[DFT (r2SCAN)] TaNb2WC4 in R3m: lattice constant a = 3.145 Å, lattice constant c = 30.77 Å, density = 11.31 g/cm³, mean distance to the nearest neighbour = 2.208 Å, shortest distance between two atoms = 2.193 Å
[DFT (r2SCAN)] Na2AgPbCl6 in R3, point defect Ca_Na (site 1 of 2), 1 in 8: lattice constant a = 6.938 Å, lattice constant c = 19.03 Å, mean distance from the doped site to its 6 nearest neighbours = 2.752 Å, change in volume per atom = 1.196 %
[DFT (r2SCAN)] Au4Hf2ZrSn4 in I-42m: lattice constant a = 6.440 Å, lattice constant c = 12.78 Å
[DFT (r2SCAN)] NbW3Si8 in P4/mmm: lattice constant a = 3.221 Å, lattice constant c = 15.83 Å
[r2SCAN+D3(BJ)] rhombohedral YOCl, point defect Te_Cl, 1 in 8: lattice constant a = 3.784 Å, lattice constant c = 29.53 Å, mean distance from the doped site to its 3 nearest neighbours = 3.188 Å, change in volume per atom = 5.807 %
[DFT (PBEsol)] V2MoB6 in P6/mmm, Ti substituting for V, 1 in 6: lattice constant a = 5.228 Å, lattice constant c = 3.069 Å, mean distance from the doped site to its 12 nearest neighbours = 2.324 Å, change in volume per atom = 0.799 %
[DFT (PBEsol)] LiYbW2O8 in P2/c: lattice constant a = 4.951 Å, lattice constant b = 5.877 Å, lattice constant c = 10.86 Å
[DFT (r2SCAN)] Ca5In in P4/mmm: lattice constant a = 3.894 Å, lattice constant c = 15.07 Å
[DFT (r2SCAN)] monoclinic ZrO2 in P21/c, point defect Bi_Zr, 1 in 16: lattice constant a = 5.174 Å, lattice constant b = 5.245 Å, lattice constant c = 5.354 Å, mean distance from the doped site to its 7 nearest neighbours = 2.268 Å, change in volume per atom = 1.262 %
[DFT (r2SCAN)] Ta3WIr4 in Pmmm, point defect Cu_Ir (next to 4 Ir and 8 Ta), 1 in 16: lattice constant a = 3.890 Å, lattice constant b = 3.990 Å, lattice constant c = 8.012 Å, mean distance from the doped site to its 12 nearest neighbours = 2.827 Å, change in volume per atom = -0.344 %
[DFT (PBEsol)] Cu3Au-type MnNi3, point defect Pd_Mn, 1 in 8: lattice constant a = 3.515 Å, mean distance from the doped site to its 12 nearest neighbours = 2.518 Å, change in volume per atom = 0.923 %
[r2SCAN+D3(BJ)] β-V2O5: lattice constant a = 6.267 Å, lattice constant b = 3.535 Å, lattice constant c = 7.088 Å [observed: a = 7.102, b = 3.567, c = 6.274 Å (powder X-ray diffraction, on the paper's own axes)]
[DFT (r2SCAN)] ordered HfS0.5Se1.5, point defect Sb_Se (site 1 of 3) in a sheet, 1 in 18: lattice constant a = 3.733 Å, lattice constant b = 6.468 Å, height between the outermost atoms = 3.532 Å, mean distance from the doped site to its 3 nearest neighbours = 2.904 Å, change in area per atom = -0.414 %
[DFT (r2SCAN)] beta-quartz SiO2: lattice constant a = 5.062 Å, lattice constant c = 5.544 Å, density = 2.433 g/cm³, mean distance to the nearest neighbour = 1.609 Å, mean distance from Si to its 4 nearest neighbours = 1.609 Å [observed: a = 5.01, c = 5.47 Å (high quartz (hexagonal), high-temperature form), density = 2.53 g/cm³ (β-quartz, high-temperature phase)]
[DFT (r2SCAN)] Na3Ba3SbBi2 in P31m, point defect Lu_Ba, 1 in 9 (remark: doubtful): lattice constant a = 8.553 Å
[DFT (r2SCAN)] Nb3B4 in Immm: lattice constant a = 3.145 Å, lattice constant b = 3.302 Å, lattice constant c = 14.10 Å, density = 7.304 g/cm³, mean distance to the nearest neighbour = 2.071 Å, shortest distance between two atoms = 1.811 Å [observed: a = 3.137, b = 3.305, c = 14.82 Å (diffraction, on the paper's own axes), density = 7.33 g/cm³ (D7b, orthorhombic)]
[DFT (r2SCAN)] NiAs-type AlAs in P63/mmc: lattice constant a = 3.756 Å, lattice constant c = 5.919 Å
[DFT (r2SCAN)] NbCoAl5 in P4/mmm: lattice constant a = 4.032 Å, lattice constant c = 6.519 Å, density = 4.493 g/cm³, mean distance to the nearest neighbour = 2.516 Å, mean distance from Nb to its 12 nearest neighbours = 2.827 Å
[DFT (r2SCAN)] La2Ir4CuP3 in P-4m2, point defect Sb_P (5-fold site), 1 in 9: lattice constant a = 4.180 Å, lattice constant c = 9.956 Å, mean distance from the doped site to its 5 nearest neighbours = 2.642 Å, change in volume per atom = 2.495 %
[DFT (r2SCAN)] Sn4Ge3Si3 in Imm2, As substituting for Sn (site 2 of 4), 25% As: lattice constant a = 4.269 Å, lattice constant b = 4.194 Å, lattice constant c = 28.70 Å, mean distance from the doped site to its 4 nearest neighbours = 2.503 Å, change in volume per atom = -2.959 %
[DFT (r2SCAN)] InGa3P3As in Amm2, point defect Sn_Ga (next to 1 As and 3 P), 1 in 12: lattice constant a = 3.999 Å, lattice constant b = 8.031 Å, lattice constant c = 11.32 Å, mean distance from the doped site to its 4 nearest neighbours = 2.588 Å, change in volume per atom = 2.374 %
[DFT (r2SCAN)] Ta4Nb3C7 in R-3m: lattice constant a = 3.161 Å, lattice constant c = 54.23 Å
[DFT (PBEsol)] Ba2ScRuO6 in Fm-3m, point defect Rb_Ba, 1 in 6 (remark: not the ground state): lattice constant a = 8.068 Å, mean distance from the doped site to its 12 nearest neighbours = 2.885 Å, change in volume per atom = -0.475 %
[DFT (r2SCAN)] ZnWO4 in P2/c, point defect Ag_Zn, 1 in 4: lattice constant a = 4.735 Å, lattice constant b = 5.850 Å, lattice constant c = 4.924 Å, mean distance from the doped site to its 6 nearest neighbours = 2.222 Å, change in volume per atom = 3.692 %
[DFT (r2SCAN)] CaLaBi6 in P4/mmm, point defect As_Bi (next to 8 Bi and 4 Ca), 1 in 24: lattice constant a = 4.855 Å, lattice constant c = 10.48 Å, mean distance from the doped site to its 12 nearest neighbours = 3.391 Å, change in volume per atom = -0.759 %
[DFT (r2SCAN)] Ca2Pd3Ga in R-3m, point defect Ta_Ca, 25% Ta: lattice constant a = 5.528 Å, lattice constant c = 12.25 Å, mean distance from the doped site to its 16 nearest neighbours = 3.143 Å, change in volume per atom = -3.886 %
[DFT (r2SCAN)] MgSc6Ir5 in C2/m, point defect Rh_Ir (site 1 of 3), 1 in 10: lattice constant a = 7.926 Å, lattice constant b = 13.86 Å, lattice constant c = 4.598 Å, mean distance from the doped site to its 14 nearest neighbours = 3.002 Å, change in volume per atom = 0.110 %
[DFT (r2SCAN)] rhombohedral MoB2, point defect Pt_Mo, 1 in 8: lattice constant a = 3.011 Å, lattice constant c = 21.14 Å, mean distance from the doped site to its 10 nearest neighbours = 2.445 Å, change in volume per atom = 1.085 %
[DFT (r2SCAN)] Hf5RuZn4 in P4/mmm, point defect Y_Hf (site 3 of 3), 4% Y: lattice constant a = 3.275 Å, lattice constant c = 16.41 Å, mean distance from the doped site to its 14 nearest neighbours = 3.079 Å, change in volume per atom = 0.728 %
[DFT (r2SCAN)] LaY5Bi6 in C2/m, point defect Ge_Bi (site 2 of 2), 1 in 18: lattice constant a = 7.794 Å, lattice constant b = 13.50 Å, lattice constant c = 7.787 Å, mean distance from the doped site to its 6 nearest neighbours = 3.020 Å, change in volume per atom = -0.953 %
[DFT (r2SCAN)] BaZn2InSn in P4/nmm: lattice constant a = 4.700 Å, lattice constant c = 11.48 Å, density = 6.566 g/cm³, mean distance to the nearest neighbour = 2.918 Å, shortest distance between two atoms = 2.720 Å
[hybrid DFT (HSE06)] TlFeBr3 in Pnma: lattice constant a = 9.525 Å, lattice constant b = 4.034 Å, lattice constant c = 15.27 Å, density = 5.659 g/cm³, mean distance to the nearest neighbour = 2.739 Å, shortest distance between two atoms = 2.530 Å